DFT results

Task: estimate the TPSS result for Hf1 O8 Ti2 Zr1 (space group P2) (remark: doubtful).
Answer: average electron effective mass 3.64 mₑ

Task: estimate the WC result for Cd1 Pb1 S2 (space group P3m1) (at 1 GPa).
Answer: average electron effective mass 0.40 mₑ

Task: estimate the r²SCAN result for zinc-blende gallium nitride (space group F-43m) (+3% biaxial strain in the (110) plane, other dimensions held).
Answer: average electron effective mass 0.15 mₑ
In experiments on unstrained GaN (zincblende, F-43m), the electron mass is 0.15 m_e (band edge).

Q: What does PBE give for Cs1 Li1 Nb1 O6 Ta1 (space group R3m)?
A: The average electron effective mass is 1.21 mₑ.

Task: estimate the PBEsol result for C2 In1 Nb1 (space group P6_3mc).
Answer: average electron effective mass 0.55 mₑ

Q: What does r²SCAN give for Hf2 O8 Ti1 Zr1 (space group R3m)?
A: The average electron effective mass is 2.77 mₑ.

Q: What does rev-vdW-DF2 give for PHF2 (space group P212121) (remark: doubtful)?
A: The average electron effective mass is 0.99 mₑ.

Q: What does GLLB-SC give for ilmenite-type sodium bismuthate?
A: The average electron effective mass is 0.52 mₑ.

Task: estimate the PBE result for Ga1 In1 S3 (space group R-3) (remark: doubtful: the gap is so narrow that the bands may be inverted).
Answer: average electron effective mass 0.06 mₑ

Task: estimate the rev-vdW-DF2 result for Ca3 I8 Sn1 (space group P3m1).
Answer: average electron effective mass 0.41 mₑ

Task: estimate the PBE result for ordered Sn2.25Si0.75O4 (space group C222).
Answer: average electron effective mass 0.46 mₑ

Task: estimate the PBEsol result for Li2 Nb1 O6 Ta1 (space group R3) (+2% biaxial strain in the (0001) plane) (remark: doubtful).
Answer: average electron effective mass 1.37 mₑ

Task: estimate the PBE+D3(BJ) result for Ga1 In1 O6 Zn3 (space group R3m) (+3% uniaxial strain along [0001], other dimensions held).
Answer: average electron effective mass 0.15 mₑ
Experiment gives unstrained Ga1 In1 O6 Zn3 (R-3m) an electron mass of 0.2 m_e (Seebeck coefficient against carrier density).

Task: estimate the r²SCAN result for Ca2 O6 Pb1 Sn1 (space group Fm-3m).
Answer: average electron effective mass 0.16 mₑ

Task: estimate the non-SCC DFTB (tight binding) result for lonsdaleite (C) (space group P63/mmc) (+1.6% biaxial strain in the (0001) plane, other dimensions held).
Answer: average electron effective mass 0.50 mₑ
In experiments on unstrained C (diamond, Fd-3m), the electron mass is 0.386 m_e (single crystal, conductivity, time-resolved cyclotron resonance).

Q: What does WC give for Al1 Ga1 O3 (space group R3m)?
A: The average electron effective mass is 0.32 mₑ.

Q: What does mBJ give for Ge1 N4 Si1 Zn2 (space group Pc)?
A: The average electron effective mass is 0.30 mₑ.

Q: What does PBEsol give for Tl2TeI6 (space group Fm-3m)?
A: The average electron effective mass is 0.21 mₑ.

Task: estimate the LDA result for Hf1 O6 Sr2 Ti1 (space group Amm2).
Answer: average electron effective mass 2.45 mₑ

Task: estimate the PBEsol result for strontium aluminum niobate (space group P4/mmm) (+1.5% uniaxial strain along [100], other dimensions held) (remark: doubtful).
Answer: average electron effective mass 0.40 mₑ

Q: What does PBEsol give for Al2 B3 Sb5 (space group C2)?
A: The average electron effective mass is 0.30 mₑ.

Task: estimate the PBEsol result for yttrium oxide (space group P2_1/m) (+1.5% biaxial strain in the (010) plane, other dimensions held).
Answer: average electron effective mass 1.02 mₑ

Q: What does PBE give for cubic bismuth stannate (+1% uniaxial strain along [001])?
A: The average electron effective mass is 0.39 mₑ.

Task: estimate the AM05 result for O3 Rb2 Sn2 (space group R-3m) (+1% biaxial strain in the (0001) plane) (remark: doubtful: the differences between the cells may be largely numerical noise or rounding).
Answer: average electron effective mass 0.34 mₑ